Computed values

| compound | space group | case | expt. | method | remark | result |
|---|---|---|---|---|---|---|
| LiBa3LuSi2N6 | Cc | - | - | r2SCANh | - | net magnetization 0.0 μ_B/atom |
| La2Pd2Sn | P4/mbm | - | - | r²SCAN | - | net magnetization 0.0 μ_B/atom |
| La7O6(O2)5 | C2/m | - | - | r²SCAN | - | crystallographic density D_x 5.93 g/cc; energy relative to competing phases 62 meV atom⁻¹; cohesive energy of the solid 5.98 eV atom⁻¹ |
| KHg2AlO4 | P2/c, no. 13 | - | - | HSE06 | - | calculated minimum direct energy gap 3.81 eV |
| Cd3BeO4 | P213, no. 198 | spin-restricted | - | r²SCAN | - | atomic volume 12 Å3/atom |
| RhTe2 | Pa-3, no. 205 | compare: structure | volume 22.27 Å³/atom (diffraction) | LDA | - | LDA equilibrium volume 21.71 Å3/atom; formation energy in the local density approximation -0.443 eV atom⁻¹ |
| HfSnO3 | R-3, no. 148 | - | - | r2SCAN+rVV10 | - | K_0 41 GPa |
| Na7Pr16CuGeRu7O48 | P-1, no. 2 | - | - | r²SCAN | 4f moments left out; the magnetic order is undecided | net magnetization 0.0 μ_B/atom |